Calculated properties

compound & space group & system & theory & remark & result & observed \\
\hline
ZrSnGe$_{2}$O$_{8}$ & P2/m & - & SevenNet-0 (machine-learned potential) & - & volume 11.3 Å³ per atom & - \\
monoclinic zirconium oxide & P2$_{1}$/c & uniaxial strain ∥ [001]: -1% & SevenNet-0 (machine-learned potential) & - & volume 12.1 Å³ per atom & unstrained ZrO2 (P21/c): volume = 11.88 Å³/atom (diffraction) \\
Sc$_{2}$In$_{2}$GaN$_{5}$ & Cm & - & DFT-PBEsol & - & bulk modulus 196 GPa & - \\
Pb$_{3}$ZrTi$_{2}$O$_{9}$ & Cmm2 & uniaxial strain ∥ [010]: +3.6% & MACE-MPA-0 (machine-learned potential) & - & volume 14.2 Å³ per atom & - \\
Ga$_{4}$InAs$_{2}$Sb$_{3}$ & R3m & - & PET-MAD-S 1.6 (machine-learned potential) & without LO-TO splitting & top optical phonon 254 cm⁻¹ & - \\
NaCrP$_{2}$S$_{7}$ & C2 & -1.2% isotropic strain within the (001) plane & PBE0 & - & calculated band gap 3.65 eV & - \\
Al$_{2}$SeS & - & ultrathin sheet & DFT-PBEsol & - & height between the outermost atoms 4.842 Å; lattice constant a 3.632 Å; mean distance from the Al site to its 4 nearest neighbours 2.433 Å & - \\
In$_{3}$GaSe$_{3}$S & - & ultrathin sheet, +0.75% in-plane biaxial strain & HSE06@PBE & - & calculated smallest direct gap 2.440 eV & - \\
alpha-cobalt & P6$_{3}$/mmc & - & DFT-PBEsol & - & net moment 1.56 μB per atom & saturation moment per atom = 1.7 μB (hcp) \\
HfSiC$_{2}$ & P6$_{3}$mc & - & GLLB-SC & doubtful & hole mass (harmonic mean over directions) 1.679 m_e & - \\
LiSbSe$_{2}$ & I4$_{1}$/amd & - & DFT-PBE & - & calculated band gap 0.00 eV & - \\
NaMnH$_{3}$ & Pm-3m & +1.5% isotropic strain within the (111) plane & DFT-HSE06 & not the ground state; doubtful: it includes the strain energy of another functional's geometry & energy relative to the unstrained cell -4.926 meV/atom & - \\
titanium(IV) sulfide (TiS$_{2}$) & P-3m1 & - & PBE+D3(BJ) & - & density of states within about 0.2 eV of the Fermi level 0.181 states/eV per atom; mean Fermi velocity 3.364 10⁵ m/s & - \\
WMoS$_{4}$ & P-6m2 & uniaxial strain ∥ [11-20]: -2% & GFN1-xTB (tight binding) & doubtful: it relaxed to a cell whose proportions differ from the given one's by over 8% & volume 17.1 Å³ per atom & - \\
ScCu2AlO4 & P-3m1 & - & GW (G0W0@PBE) & - & calculated band gap 3.15 eV & - \\
Sb$_{2}$OTe$_{2}$ & - & ultrathin sheet, -1.5% in-plane biaxial strain & HSE06@PBE & - & electron affinity 3.56 eV & - \\